Simulation summary

1. LiHS (No. 26): GGA-PBEsol static ε$_r$ 5.3
2. LaVGeN (No. 129): GGA-PBEsol enthalpy of formation -0.83 eV/atom
3. Ca2FeO3Cl (P4/nmm), -1% biaxial strain in the (001) plane: r2SCAN meta-GGA V/N 14.3 Å³/atom [lab value: unstrained Ca2FeO3Cl (P4/nmm): volume = 14.44 Å³/atom (diffraction)]
4. Ag$_3$TaSSe$_3$ (No. 160), biaxially strained by -2% in the (11$\bar{2}$0) plane: MGGAC computed band gap 2.04 eV
5. NaAl$_2$TaO$_6$ (No. 148): GGA-PBEsol V/N 11.0 Å³/atom
6. Co$_5$PdAl$_6$ (No. 65), [010] axis strained uniaxially by +1.5%: MS-B86bl magnetic moment 0.17 μB/atom
7. MoB (No. 141), at p = 6 GPa: DFT-LDA V/N 9.8 Å³/atom [lab value: MoB (I41/amd) at ambient pressure: volume = 10.23 Å³/atom (diffraction)]
8. Fe$_2$N (No. 164): SCAN magnetic moment 1.57 μB/atom [lab value: Fe2N (ζ, Pbcn): saturation moment per atom = 0.033 μB (0 K)]
9. ZrPdSi (Pnma), at 6 GPa: r2SCAN meta-GGA computed band gap 0.00 eV
10. RuCo$_5$ (No. 65): HISS (remark: doubtful: the cell isn't fully relaxed) density of states N(E) averaged over approximately E$_F$ ± 0.2 eV 0.322 states/eV per atom, spin polarization near the Fermi level -40.96 %, maximum local spin moment 2.179 μB
11. CsVBr$_6$ (No. 216): GGA-PBEsol V/N 34.7 Å³/atom
12. HfW$_2$Sn (No. 11): PET-OMat-S (machine-learned potential) B$_0$ 170 GPa
13. Fe$_2$PdB$_2$ (No. 127): GGA-PBEsol elastic stiffness constant C$_{44}$ 151.9 GPa, Poisson's ratio ν$_H$ in the Hill approximation 0.330, aggregate compressional wave velocity V$_P$ 6.557 km s⁻¹, polycrystalline shear wave velocity 3.301 km s⁻¹, θ$_D$ from the mean sound velocity 523.7 K
14. NiAgCu2 (P2/m): DFT-LDA V/N 12.0 Å³/atom
15. ordered Cd$_{0.8}$Hg$_{0.2}$Te$_{0.4}$Se$_{0.6}$ (No. 8), biaxially strained by +3% in the (100) plane: r2SCAN meta-GGA longest Hg–X distance (X = first-shell neighbor) 2.749 Å, out-of-plane strain normal to (100) -2.698 %
16. V$_2$WCr$_2$ (No. 166): PET-OMat-S (machine-learned potential) lowest q = 0 optical phonon frequency ν$_{opt}$ (minus sign if imaginary) 202.9 cm^-1
17. Zr3InN2 (P63/mmc), at 8 GPa: PET-OMAD-S (machine-learned potential) V/N 14.5 Å³/atom
18. TiSiGe (No. 13), biaxially strained by -3% in the (010) plane: optB88-vdW density of states N(E) averaged over approximately E$_F$ ± 0.4 eV 0.380 states/eV per atom
19. BiSb$_7$O$_{12}$ (No. 1): HSE06+D3(BJ) computed band gap 3.13 eV
20. CdTiN2 (P3m1), on the lattice of ZnTiN2: HSE06 hybrid DFT computed E$_g$^dir 2.668 eV, hole effective mass (harmonic mean over directions) 0.418 m₀
21. Ir5Ge2Si3 (P2/m), at 4.5 GPa: GGA-PBEsol V/N 13.5 Å³/atom
22. CdZnPbO$_4$ (No. 10), lattice parameters set to CdZnSnO$_4$ values: r2SCAN meta-GGA threshold energy for strong absorption (10 per micrometer) 2.641 eV, optical reflectivity at a wavelength of 589 nm 18.31 %, refractive index at 589 nm 2.454, k (589 nm) 0.295, refractive index at 193 nm 2.157, k (193 nm) 0.870
23. ZnGe$_3$C$_2$ (No. 156): HSE06 hybrid DFT computed band gap 0.00 eV
24. La$_2$Lu$_2$SiGeO (No. 65): BEEF-vdW (remark: doubtful: it includes the strain energy of another functional's geometry) energy difference ΔE with respect to the I4mm ordered configuration 0.503 meV per atom
25. AlSiO3 (P-31m), +1% biaxial strain in the (0001) plane: HSE06 hybrid DFT (remark: doubtful: two programs disagree under PBEsol) average electron effective mass 1.04 m₀
26. GaAs5Se6Te3 (P3m1), -1.5% biaxial strain in the (0001) plane: r²SCAN+D3(BJ) out-of-plane strain normal to (0001) 1.604 %
27. C$_{10}$H$_9$NO$_2$ (No. 4), at p = 1 GPa: PET-OMAD-S+D3(BJ) (machine-learned potential) lowest q = 0 optical phonon frequency ν$_{opt}$ (minus sign if imaginary) 38.55 cm^-1
28. URh2Si2 (I4/mmm): rVV10 density of states N(E) averaged over approximately E$_F$ ± 0.4 eV 1.127 states/eV per atom, maximum local spin moment 1.935 μB [lab value: ordered moment = 2 μB (ThCr2Si2 type, for U)]
29. Pb2SeS (P4/mmm), +4.5% shear strain between [001] and [110]: HSE06 hybrid DFT computed band gap 0.55 eV [lab value: unstrained PbS0.5Se0.5 (alloy, Fm-3m): band gap = 0.33 eV (300 K)]
30. Ti$_3$Te$_4$ (No. 148), biaxially strained by +2% in the (0001) plane: SOGGA computed band gap 0.00 eV
31. ordered Ba$_{0.5}$Sr$_{0.5}$PbZnN$_2$ (No. 38): PET-MAD-S 1.6 (machine-learned potential) V/N 19.5 Å³/atom
32. LiCu$_3$ZrTe$_4$ (No. 215), +1.2% [001]/[110] shear strain: HSE06 hybrid DFT computed E$_g$^dir 2.667 eV, median optical transition energy 4.976 eV, elastic strain energy 0.148 meV per atom, tangential stress 0.188 GPa